DFT results

HSE06 hybrid DFT run on monoclinic Cu2In2SSe3 (space group C2), +4.5% biaxial strain in the (100) plane (remark: doubtful: the gap is so narrow that the bands may be crossed or inverted) finished: calculated E_g (direct) = 0.157 eV; vs observed: CuInSe1.5S0.5 (alloy, I-42d): band gap = 1.1 eV (film, 295 K, optical transmission)
DFT (PBE) run on rhombohedral InLiO2 (space group R-3m), +1.5% uniaxial strain along [0001] finished: calculated E_g (direct) = 2.528 eV
PBEsol+U run on trigonal O2Ti (space group P3_221), +0.8% uniaxial strain along [1-100] finished: calculated E_g (direct) = 3.917 eV; vs observed: unstrained O2Ti (anatase, I41/amd): smallest direct gap = 3.98 eV (experiment quoted from earlier work)
GW (G0W0@PBE) run on beta-BeO, +2% biaxial strain in the (001) plane finished: calculated E_g (direct) = 9.662 eV; vs observed: unstrained BeO (P63mc): band gap = 10.6 eV
PBE+D3 run on Al2AsSb (space group P3m1), -1% uniaxial strain along [1-100] finished: calculated E_g (direct) = 0.555 eV
WC run on ScInGa2N4 (space group Pm), +4.5% uniaxial strain along [100] finished: calculated E_g (direct) = 1.145 eV
HSE06@PBE run on rhombohedral BaCaF4 (space group R-3m), +0.75% biaxial strain in the (11-20) plane finished: calculated E_g (direct) = 8.811 eV
RPBE run on InAlP2 (space group P-4m2) finished: calculated E_g (direct) = 1.547 eV; vs observed: Al0.5In0.5P (alloy, F-43m): smallest direct gap = 2.61 eV (film, 6e+17 carriers per cm³, p-type cladding layer in laser structure, photoreflectance)
DFT (PBE) run on cubic BaBiNaO6Zr (space group F-43m) finished: calculated E_g (direct) = 1.161 eV
GW (G0W0@PBE) run on cubic GaP, +2% uniaxial strain along [110] finished: calculated E_g (direct) = 2.565 eV; vs observed: unstrained GaP (zincblende, F-43m): smallest direct gap = 2.78 eV (300 K)
HSE06@PBE run on orthorhombic AlAs3Ga2 (space group Imm2), -0.75% biaxial strain in the (001) plane finished: calculated E_g (direct) = 1.742 eV
GW (G0W0@PBE) run on cubic CaF2 (space group Fm-3m), -1.2% biaxial strain in the (001) plane finished: calculated E_g (direct) = 10.98 eV; vs observed: unstrained CaF2 (fluorite, Fm-3m): smallest direct gap = 11.7 eV (single crystal, Γ15-Γ1 interband transition, above exciton peak, reflection spectra)
DFT-LDA run on ScAlO3 (space group R32), +2.4% uniaxial strain along [0001], other dimensions held finished: calculated E_g (direct) = 4.327 eV
DFT-LDA run on tetragonal Mg2O4Ti (space group P4_122), -4.5% biaxial strain in the (001) plane finished: calculated E_g (direct) = 3.440 eV
HSE06 hybrid DFT run on rhombohedral BiO3Sc (space group R3m) finished: calculated E_g (direct) = 4.612 eV
HSE03 run on hexagonal C3HfSi2 (space group P6_3mc) finished: calculated E_g (direct) = 1.537 eV
PBEsol+D3(BJ) run on hexagonal Ga2SeTe (space group P-6m2), -0.8% uniaxial strain along [1-100] finished: calculated E_g (direct) = 0.289 eV; vs observed: GaTe0.5Se0.5 (alloy, monoclinic, C2/m): band gap = 1.8 eV (nanostructure, photoluminescence)
HSE06 hybrid DFT run on rhombohedral BiFe2LaO6 (space group R3) finished: calculated E_g (direct) = 3.288 eV, largest single-site spin moment (m_max) = 4.128 μB; vs observed: BiFe2LaO6 (orthorhombic perovskite, Pnma): band gap = 2.17 eV (ceramic, UV-Vis-NIR diffuse reflectance)
GLLB-SC run on wurtzite LiF (space group P63mc), +2% biaxial strain in the (11-20) plane finished: calculated E_g (direct) = 13.55 eV; vs observed: unstrained LiF (Fm-3m): band gap = 14.2 eV
DFT (PBE) run on tetragonal Mg2O4S2SnZr (space group I4/m) finished: calculated E_g (direct) = 1.581 eV
HSE06@PBE run on tetragonal HfO2, -3.6% biaxial strain in the (001) plane, other dimensions held finished: calculated E_g (direct) = 6.569 eV; vs observed: unstrained HfO2 (phase not stated): smallest direct gap = 5.9 eV
DFT (PBE) run on monoclinic C6GeSi5 (space group Cm) finished: calculated E_g (direct) = 1.626 eV
GW (G0W0@PBE) run on hexagonal BN (space group P6_3/mmc) finished: calculated E_g (direct) = 5.264 eV; vs observed: BN (hexagonal (h-BN), P63/mmc): smallest direct gap = 6.45 eV (film, doped, 300 K, photocurrent excitation spectroscopy)
HSE06@PBE run on zinc-blende InP, -4.5% biaxial strain in the (001) plane finished: calculated E_g (direct) = 1.188 eV; vs observed: unstrained InP (F-43m): band gap = 1.41 eV (direct)